compound & space group & system & measured & theory & remark & result \\
\hline
MnCdSSe & No. 160 & - & - & PBEsol & not the ground state & mean Fermi velocity 3.197 10⁵ m/s; largest spin moment on one atom 4.199 μB \\
IrLi & No. 187 & - & - & PBE & doubtful & mean Fermi velocity 3.805 10⁵ m/s; resistivity times mean free path, ρλ (along c) 846.9 10⁻¹⁶ Ω m² \\
fcc nickel hydride & - & - & - & PBEsol & - & mean Fermi velocity 4.326 10⁵ m/s; shear modulus (Hill average) 78.41 GPa; Young's modulus (Hill average) 210.9 GPa; elastic constant C11 320.7 GPa; elastic constant C12 178.9 GPa; elastic constant C44 83.87 GPa \\
MgAg & No. 166 & - & - & AM05 & doubtful & mean Fermi velocity 11.61 10⁵ m/s \\
Au3La & Fm-3m & - & - & vdW-DF-cx & - & mean Fermi velocity 7.106 10⁵ m/s \\
arsenic (As) & No. 221 & - & - & r2SCAN+D3(BJ) & doubtful & mean Fermi velocity 16.63 10⁵ m/s \\
NbTaC & No. 156 & +1.5% biaxial strain in the (11-20) plane & - & PBEsol & doubtful & mean Fermi velocity 2.766 10⁵ m/s \\
ScNi & No. 221 & +3% biaxial strain in the (001) plane, other dimensions held & - & PBEsol & - & mean Fermi velocity 5.895 10⁵ m/s; energy relative to the unstrained cell 21.09 meV/atom; mean in-plane stress, positive in tension 7.103 GPa \\
L21 Co2FeSi & - & - & ordered moment 2.6 μB (L2_1 full Heusler, for Fe, 300 K, XMCD at L2) & PBE & - & mean Fermi velocity 2.831 10⁵ m/s; largest spin moment on one atom 2.713 μB \\
CuNi & No. 187 & - & - & PBE & - & mean Fermi velocity 3.466 10⁵ m/s \\
NaAs & No. 123 & - & - & PBEsol+SOC & - & mean Fermi velocity 11.05 10⁵ m/s \\
Ti2PtAu & P4/mmm & - & - & PBEsol & doubtful & mean Fermi velocity 3.234 10⁵ m/s \\
SnCdS2 & P4/mmm & - & - & PBEsol & doubtful & mean Fermi velocity 7.133 10⁵ m/s \\
CoFeMn2 & No. 123 & +1% uniaxial strain along [001] & - & PBEsol & - & mean Fermi velocity 2.444 10⁵ m/s; spin polarisation near the Fermi level 75.18 %; largest spin moment on one atom 2.318 μB; energy relative to the unstrained cell 0.577 meV/atom; uniaxial stress, positive in tension 1.562 GPa \\
full-Heusler InCo2Fe & - & - & - & r2SCAN & - & mean Fermi velocity 4.297 10⁵ m/s; largest spin moment on one atom 2.994 μB \\
Al3Au & No. 225 & - & - & PBE+D3(BJ) & - & mean Fermi velocity 9.521 10⁵ m/s \\
SiGe & No. 13 & - & - & PBEsol & doubtful & mean Fermi velocity 10.89 10⁵ m/s \\
AuPt3 & No. 221 & - & - & PBEsol & doubtful & mean Fermi velocity 3.482 10⁵ m/s \\
CuAgO2 & No. 12 & -3% biaxial strain in the (001) plane & - & PBE & - & mean Fermi velocity 1.915 10⁵ m/s; energy relative to the unstrained cell 9.644 meV/atom \\
InLi & No. 221 & - & - & PBEsol & - & mean Fermi velocity 12.23 10⁵ m/s \\
GaIn & No. 166 & - & - & revPBE & - & mean Fermi velocity 13.17 10⁵ m/s; energy relative to the CsCl type structure 9.92 meV/atom \\
MnCoTe2 & No. 164 & - & - & PBEsol & - & mean Fermi velocity 3.221 10⁵ m/s; largest spin moment on one atom 3.222 μB \\
Ni2MoW & No. 25 & +1.6% biaxial strain in the (100) plane & - & PBEsol & doubtful & mean Fermi velocity 3.221 10⁵ m/s \\
MoHfN2 & No. 164 & -3% biaxial strain in the (10-10) plane, other dimensions held & - & PBE & doubtful & mean Fermi velocity 3.454 10⁵ m/s \\